DFT results

LiBi3O4Cl2 (Amm2); r2SCAN+rVV10; ρ: 7.23 g/cc; energy relative to competing phases: 5 meV/atom; cohesive energy of the solid: 3.93 eV atom⁻¹
PbHgP2Se6 (#2); DD-r2SCANH with spin-orbit coupling; calculated energy gap: 2.38 eV
PdIn (P6/mmm); r2SCAN+rVV10; ρ: 9.17 g/cc; energy relative to competing phases: 45 meV/atom; cohesive energy of the solid: 4.09 eV atom⁻¹; electronic density of states at the Fermi level N(E_F): 0.38 per eV per atom
Sr3SnS4 (strontium tin sulfide) (#160); DFT-r2SCAN; formation energy: -1.97 eV atom⁻¹
Ni5O2(OH)6 (#229); DFT-r2SCAN; ρ: 5.05 g/cc; energy relative to competing phases: 125 meV/atom; cohesive energy of the solid: 4.15 eV atom⁻¹
tetragonal CuI; r2SCAN+D4; formation energy: -0.16 eV atom⁻¹; vs experiment: CuI (zincblende, F-43m): formation enthalpy = -68 kJ/mol, or -0.352 eV/atom
TiP-type ZrAs (P63/mmc); PBEsol, at 300 K with vibrations; mean atomic volume at T = 300 K from the PBEsol functional with lattice vibrations: 20.02 Å^3/atom; vs experiment: volume = 20.16 Å³/atom (diffraction)
SrPt2Al2 (P4/nmm); r2SCAN+rVV10; net magnetization: 0.00 μ_B/atom
CsSbSe4 (#15); r2SCAN+rVV10; formation energy: -0.49 eV atom⁻¹
Ca3AuN (calcium gold nitride) (#221); DFT-r2SCAN; net magnetization: 0.00 μ_B/atom
Mo6RuAs (Pm-3); DFT-r2SCAN; mean atomic volume: 15.1 Å^3/atom
rock-salt YN (Fm-3m); DFT-r2SCAN; high-frequency dielectric constant ε_∞ (r2SCAN): 9.64
Bi2ZnO3Cl2 (#62); r2SCAN+D4 (remark: without LO-TO splitting); maximum zone-center phonon frequency (no LO-TO splitting): 735 cm-1
Na5LuW4O16 (sodium lutetium tungsten oxide) (#10); DFT-r2SCAN; formation energy: -2.46 eV atom⁻¹
PaS3 (protactinium sulfide) (#221); r2SCAN+rVV10; net magnetization: 0.00 μ_B/atom
KMo3S3 (potassium molybdenum sulfide) (#176), wavelength: 633, thickness: 10; DFT-PBEsol; CIELAB yellow-blue coordinate b*: -5; CIELAB chroma: 6; fraction of incident solar radiation absorbed by a flat surface: 62 %; visible light transmittance of a film 10 nm thick: 30 %; energy width of the hyperbolic regime: 0.42 eV; difference in %R between polarizations (λ = 633 nm): 14 points
Mg2ZnCl6 (magnesium zinc chloride) (#162); DFT-HSE06; calculated energy gap: 6.27 eV
Li-Au-Bi compound LiAuBi (#216); DFT-r2SCAN; plasma energy (minimum over polarisation directions): 5.78 eV; fraction of incident solar radiation absorbed by a flat surface: 42 %; LSPR quality factor −ε′/ε″ (λ = 633 nm): 0.00; optical reflectivity at a wavelength of 633 nm: 44 %; visible light transmittance of a film 10 nm thick: 45 %
RhBi2 (Pa-3); DFT-r2SCAN; net magnetization: 0.00 μ_B/atom
MgPdAs (magnesium palladium arsenide) (#216); DFT-r2SCAN; unscreened plasma frequency ω_p from the r²SCAN functional: 5.95 eV; electrical resistivity of a square nanowire 8 nm wide at 300 K (r2SCAN): 35.2 μΩ-cm; phonon contribution to the resistivity at 77 K (Ziman formula, r2SCAN meta-GGA): 4.72 μΩ-cm; r2SCAN phonon-limited TCR at 300 K: 0.35 % per K; Drude relaxation time at 300 K (r2SCAN): 5.7 fs; maximum-to-minimum directional resistivity ratio from the r²SCAN functional: 1
CsInBr4 (cesium indium bromide) (#62); DFT-HSE06; calculated energy gap: 4.19 eV
K2TeI2Cl4 (#87); r2SCAN+rVV10; lowest optical phonon frequency at Γ: 31 cm-1; max. Gamma-point phonon frequency (incl. LO/TO splitting): 278 cm-1
NaCuMnS2 (sodium copper manganese sulfide) (#156); r2SCAN+rVV10; mean atomic volume: 17.9 Å^3/atom
KMoO3F (P-6m2); DFT-HSE06; mean atomic volume: 24.3 Å^3/atom